DFT results

delta-HfN, pressure: 6 GPa | PET-OMAD-S (machine-learned potential) | mean atomic volume: 11.1 Å^3/atom; vs expt.: HfN (Fm-3m) at ambient pressure: volume = 11.53 Å³/atom (diffraction)
B2 IrAl [Pm-3m, No. 221] | DFT (r2SCAN) | mean atomic volume: 13.5 Å^3/atom
SrGaGeH [P3m1] | PET-OMAD-S (machine-learned potential) | mean atomic volume: 18.5 Å^3/atom
CdZnO2 [I41/amd, No. 141] | DFT (r2SCAN) | mean atomic volume: 11.6 Å^3/atom
SiSn [P-6m2, No. 187], under biaxial strain of -0.8% in the (0001) plane | DFT-PBEsol | mean atomic volume: 26.5 Å^3/atom
half-Heusler MgNiBi [F-43m] | DFT (LDA) | mean atomic volume: 18.9 Å^3/atom
BeZnSeTe [P3m1], +1.5% biaxial strain in the (0001) plane | DFT (LDA) | mean atomic volume: 21.9 Å^3/atom
Al2AsSb [P-4m2, No. 115], pressure: 1 GPa | PET-OMat-S (machine-learned potential) | mean atomic volume: 26.3 Å^3/atom
body-centered cubic V, under biaxial strain of -0.75% in the (110) plane | DFT-PBEsol | mean atomic volume: 12.9 Å^3/atom; vs expt.: unstrained V (Im-3m): volume = 13.88 Å³/atom (diffraction)
Ge3Si [P-4m2, No. 115], uniaxial [001] strain of +4.5% | DFT (r2SCAN) | mean atomic volume: 22.6 Å^3/atom
wurtzite InN [P63mc], -0.8% biaxial strain in the (0001) plane | GFN1-xTB (tight binding) | mean atomic volume: 17.2 Å^3/atom; vs expt.: unstrained InN (P63mc): volume = 15.39 Å³/atom (diffraction)
KLiBr2 [P4/mmm, No. 123] | DFT-PBEsol | mean atomic volume: 28.8 Å^3/atom